crystal; symmetry; system; method; remark; volume per atom [Å³ per atom]; experiment
Mg2AsBr; R-3m; (10-10) in-plane biaxial strain of -0.5%; DFT (LDA); doubtful: the cell isn't fully relaxed; 22.0; -
wurtzite CdTe; P63mc; relaxed from Cmc2_1; DFT (LDA); -; 33.1; CdTe (F-43m): volume = 34.01 Å³/atom (diffraction)
LaAs2; Cmce; -; MACE-MPA-0 (machine-learned potential); -; 25.2; LaAs2 (Cc): volume = 24.90 Å³/atom (295 K, diffraction)
In2AlNSb2; Cm; -; SevenNet-0 (machine-learned potential); doubtful: it relaxed to a cell whose proportions differ from the given one's by over 8%; 26.3; -
Rb4Mg3MnF12; R-3m; -; PBE+U; -; 15.7; -
Na3Fe3TiO8; P2/m; -; PBE+U; -; 11.7; -
Cu4In3AlO8; P2/m; ε_[001] = -1%, uniaxial; PET-OMAD-S (machine-learned potential); -; 12.7; -
SiC3; P-6m2; -; PBE+D3(BJ)+SOC; -; 12.3; -
InLiO; C2/m; at 8 GPa; DFT (r2SCAN); -; 14.6; -
SrAl4; I4/mmm; -; DFT (PBEsol); -; 21.8; -
FeBr3; R-3; (0001) in-plane biaxial strain of +2.4%; r²SCAN+rVV10; -; 28.2; -
Ge9Sn2Si; Cm; -; SevenNet-l3i5 (machine-learned potential); -; 25.1; -
TmCo2Ga3; Cmcm; -; DFT (PBE); -; 15.6; -
FePt2Ni4; R-3m; -; EAM (force field); -; 11.9; -
ZnAl; Cm; (001) in-plane biaxial strain of -1%; MACE-MPA-0 (machine-learned potential); -; 15.9; -
Al2TeSe; Fmmm; -; MACE-MPA-0 (machine-learned potential); -; 26.5; -